Computed values

[DFT-LDA] tetragonal RuCu2 in I4/mmm, in the unit cell of CoCu2: electronic DOS in a window of about ±0.2 eV centered on the Fermi energy = 0.731 states/eV per atom, mean magnitude of the group velocity on the Fermi surface = 4.659 10⁵ m/s
[DFT (r2SCAN)] hexagonal MnCo in P-6m2: mass per unit volume = 9.362 g cm⁻³, average nearest-neighbor distance = 2.412 Å, cell length a = 2.441 Å, unit cell dimension c = 3.914 Å, average Co-site bond length (12 nearest neighbors) = 2.426 Å
[DFT (PBEsol)] TiCo2Al in P4/mmm: formation enthalpy = -0.57 eV/atom; vs experimental value: TiCo2Al (Fm-3m): formation enthalpy = -220 kJ/mol (powder, 298 K, high-temperature direct synthesis calorimetry)
[GFN1-xTB (tight binding)] rhombohedral ZrGeSi4N8 in R3m: electron effective mass = 1.37 m0
[DFT (r2SCAN)] ScAuSi in P-6m2, -1.5% biaxial strain in the (0001) plane, other dimensions held: calculated bandgap = 0.00 eV
[DFT (PBEsol)] cubic SrMnO3 (remark: not the ground state): mass per unit volume = 5.815 g cm⁻³, average nearest-neighbor distance = 2.052 Å, cell length a = 3.789 Å, closest interatomic contact involving manganese = 1.895 Å; vs experimental value: a = 3.806 Å (room-temperature powder XRD)
[DFT (r2SCAN)] InAlS3 in Cm (remark: doubtful): electron effective mass = 0.53 m0
[PET-OMat-S (machine-learned potential)] tetragonal GeSb2Se4 in I-4m2: lowest q = 0 optical phonon frequency ν_opt (minus sign if imaginary) = -131.9 1/cm
[DFT (PBE)] ScBiSb2Se2Te4, sheet: harmonic average of the effective mass of holes over crystal directions = 0.882 m0
[DFT (PBE)] tetragonal YPbPS in P4/mmm, (001) plane strained biaxially by -4.5%: εzz (z normal to the (001) plane) = 1.304 %
[r²SCAN+rVV10] monoclinic ordered Sc0.8Ga0.2N in C2/m: calculated minimum direct band gap = 1.639 eV
[DFT (PBEsol)] ZnCdIn4Se8 in C2, -1% uniaxial strain along [001]: harmonic average of the effective mass of holes over crystal directions = 0.211 m0, energy relative to the unstrained structure = 0.450 meV/atom, uniaxial tensile stress (negative in compression) = -0.487 GPa
[DFT (r2SCAN)] monoclinic ordered Sn0.25Ge0.5Si0.25O2 in C2, (100) plane strained biaxially by +3%: calculated minimum direct band gap = 3.591 eV
[GW (G₀W₀@PBE)] monoclinic ordered Ge0.75Si0.25O2 in P2/m: calculated minimum direct band gap = 4.629 eV
[PBE+U] monoclinic Gd3Pd7P4 in C2/m: formation enthalpy = -0.98 eV/atom
[DFT (PBEsol)] RbAg4In6 in P-6m2: V/N = 23.5 A^3/atom
[SevenNet-l3i5 (machine-learned potential)] trigonal Hf2TiN3 in P-3m1: formation enthalpy = -1.76 eV/atom
[Stillinger-Weber (force field)] orthorhombic ordered Cd0.5Hg0.5S0.5Te0.5 in Pmm2, (001) plane strained biaxially by +1%: energy relative to the unstrained structure = 1.080 meV/atom, half-trace of the in-plane stress tensor (compression negative) = 0.598 GPa
[DFT (PBEsol)] orthorhombic Se in Pbam: electronic DOS in a window of about ±0.2 eV centered on the Fermi energy = 0.487 states/eV per atom
[PBE+D3] PbSiC2 in P-4m2, on the lattice of SnSiC2: calculated minimum direct band gap = 1.416 eV
[DFT (PBEsol)] Co3Pt2Pd in P4/mmm, -0.8% uniaxial strain along [110]: V/N = 12.8 A^3/atom
[DFT (PBE)] Ga5AlN6 in Cm, -2.4% biaxial strain in the (001) plane: electron effective mass = 0.20 m0
[DFT (r2SCAN)] La2LuAlO6 in C2/m, -3.6% uniaxial strain along [010]: V/N = 12.6 A^3/atom
[DFT (r2SCAN)] Rb2CsScF6 in I4/m, -2.4% biaxial strain in the (110) plane: V/N = 20.0 A^3/atom